Simulation summary

Ge3Sn4 (space group No. 12) was studied in DFT (r2SCAN) (remark: doubtful: the average over energy may be far from the value at the Fermi level itself, and can even change the other way), where its density of states within about 0.2 eV of the Fermi level equals 0.433 states/eV per atom. Within DFT (r2SCAN), stishovite (SiO2) (space group No. 136) is found to have a volume of 7.8 Å³ per atom. As measured, it has a volume of 7.79 Å³/atom (diffraction). half-Heusler URhSb was studied in MACE-MPA-0 (machine-learned potential), where its bulk modulus equals 130 GPa. HfS3 (space group No. 11) (+3% axial strain along [100] at fixed cross-section) was studied in TASK, where its hole mass (harmonic mean over directions) equals 0.850 m_e. FeAg2ZnO4 (space group No. 10) (↑↑ spin arrangement) was studied in DFT-PBEsol, where its net magnetic moment equals 0.25 μB per atom. Within mBJ, Mg2BeCd3Te6 (space group P3m1) (-1.5% biaxial strain in the (0001) plane, other dimensions held) is found to have a mean electron effective mass of 0.20 electron masses. Within vdW-DF-cx, Mg2PbZnTe4 (space group No. 8) (remark: doubtful: this method may have relaxed the cell to another structure than the given one) is found to have a formation energy of -0.53 eV per atom. Within DFT (r2SCAN), VAu (space group P4/mmm) is found to have a density of states within about 0.4 eV of the Fermi level of 0.864 states/eV per atom and a largest spin moment on one atom of 1.882 μB. Within DFT-PBEsol, Fe3CoSi4 (space group No. 146) ((0001) plane strained biaxially by +2.4%) is found to have a strain normal to the (0001) plane of -1.371 %. Within MACE-MPA-0 (machine-learned potential), Ru12AlSi3 (space group No. 123) is found to have a formation energy of 0.00 eV per atom. Within DFT (r2SCAN), Ca3NbAu4 (space group P4/mmm) (remark: without LO-TO splitting) is found to have a highest zone-center phonon frequency of 199 cm⁻¹. Within hybrid DFT (HSE06), Fe2PtPdNi2 (space group P4/mmm) (remark: doubtful: it relaxed to a cell whose proportions differ from the given one's by over 8%) is found to have a density of states within about 0.2 eV of the Fermi level of 0.361 states/eV per atom, a spin polarisation near the Fermi level of -46.62 %, a shear modulus (Hill average) of 62.22 GPa, a Young's modulus (Hill average) of 167.3 GPa, an elastic constant C11 of 282.6 GPa and an elastic constant C12 of 89.92 GPa.